DFT results

Task: estimate the r²SCAN+D4 result for V2O5 (C2/m).
Answer: shear modulus G 38 GPa and Young's modulus E 97 GPa

Q: What does r²SCAN give for TiWN₂ (No. 123)?
A: The shear modulus G is 128 GPa and the Young's modulus E is 342 GPa.

Q: What does r²SCAN give for Tb5As4S (I4/m)?
A: The shear modulus G is 60 GPa and the Young's modulus E is 146 GPa.

Q: What does r²SCAN give for ScCuSi (No. 189)?
A: The shear modulus G is 83 GPa and the Young's modulus E is 203 GPa.

Task: estimate the r²SCAN result for V₄FeGa (No. 12).
Answer: shear modulus G 88 GPa and Young's modulus E 222 GPa

Q: What does r²SCAN give for Ba2SnIrO6 (Fm-3m)?
A: The shear modulus G is 89 GPa and the Young's modulus E is 229 GPa.

Q: What does r²SCAN give for EuIrSi3 (I4mm)?
A: The shear modulus G is 65 GPa and the Young's modulus E is 167 GPa.

Task: estimate the r²SCAN result for Hf9W4As (P63/mmc).
Answer: shear modulus G 72 GPa and Young's modulus E 187 GPa

Q: What does r²SCAN give for LaTiSbO₆ (No. 149)?
A: The shear modulus G is 57 GPa and the Young's modulus E is 150 GPa.

Q: What does r²SCAN give for Ca₆Sn₂NF (No. 225)?
A: The shear modulus G is 43 GPa and the Young's modulus E is 100 GPa.

Task: estimate the LDA result for PdGeSe (P213).
Answer: shear modulus G 57 GPa and Young's modulus E 148 GPa

Task: estimate the r²SCAN+rVV10 result for orthorhombic MgSiN₂ (No. 33).
Answer: shear modulus G 113 GPa and Young's modulus E 283 GPa
In the lab, it shows a shear modulus of 113 GPa (powder) and a Young's modulus of 281 GPa (ceramic).

Task: estimate the r²SCAN result for Ba₅Bi₃O (No. 140).
Answer: shear modulus G 19 GPa and Young's modulus E 46 GPa

Task: estimate the r²SCAN result for InGeO₂ (No. 160).
Answer: shear modulus G 26 GPa and Young's modulus E 65 GPa

Q: What does PBEsol give for n = 2 Ruddlesden–Popper Sr₃Ti₂O₇?
A: The shear modulus G is 90 GPa and the Young's modulus E is 226 GPa.

Task: estimate the r²SCAN result for Sc₂CoAl₄Si₂ (No. 139).
Answer: shear modulus G 74 GPa and Young's modulus E 180 GPa

Task: estimate the r²SCAN result for Sc₂Ag₃ (No. 139).
Answer: shear modulus G 34 GPa and Young's modulus E 92 GPa

Task: estimate the r²SCAN+rVV10 result for AlCl₃ (No. 12).
Answer: shear modulus G 14 GPa and Young's modulus E 36 GPa

Q: What does r²SCAN give for palmierite-type Ba₃Nb₂O₈ (No. 166)?
A: The shear modulus G is 28 GPa and the Young's modulus E is 73 GPa.

Task: estimate the r²SCAN result for BaZnOTe (No. 156).
Answer: shear modulus G 20 GPa and Young's modulus E 53 GPa

Task: estimate the PBEsol result for Ti₅Al₃C (No. 193).
Answer: shear modulus G 79 GPa and Young's modulus E 193 GPa

Task: estimate the r²SCAN+rVV10 result for Sb₅S₈ (No. 216).
Answer: shear modulus G 4 GPa and Young's modulus E 11 GPa

Task: estimate the r²SCAN result for PbCu₂O₂ (No. 15).
Answer: shear modulus G 20 GPa and Young's modulus E 53 GPa

Q: What does r²SCAN give for Y₂AlGe₃ (No. 62)?
A: The shear modulus G is 43 GPa and the Young's modulus E is 110 GPa.

Q: What does r²SCAN give for Lu₅Ge₄ (No. 64)?
A: The shear modulus G is 34 GPa and the Young's modulus E is 89 GPa.

Task: estimate the r²SCAN result for La₄N₃F (No. 65).
Answer: shear modulus G 61 GPa and Young's modulus E 155 GPa

Task: estimate the r²SCAN result for Nd3AlO6 (Cmc21).
Answer: shear modulus G 59 GPa

Task: estimate the LDA result for Sb₄Te₃ (No. 166).
Answer: shear modulus G 28 GPa and Young's modulus E 71 GPa

Q: What does r²SCAN give for Sr₂SnO₄ (No. 74)?
A: The shear modulus G is 38 GPa and the Young's modulus E is 102 GPa.

Task: estimate the r²SCAN result for HfRh₂ (No. 65).
Answer: shear modulus G 92 GPa and Young's modulus E 241 GPa

Task: estimate the r²SCAN result for SrCrO4 (P21/c).
Answer: shear modulus G 29 GPa and Young's modulus E 74 GPa

Task: estimate the r²SCAN result for Pb₄Os₆O₁₉ (No. 197).
Answer: shear modulus G 51 GPa and Young's modulus E 136 GPa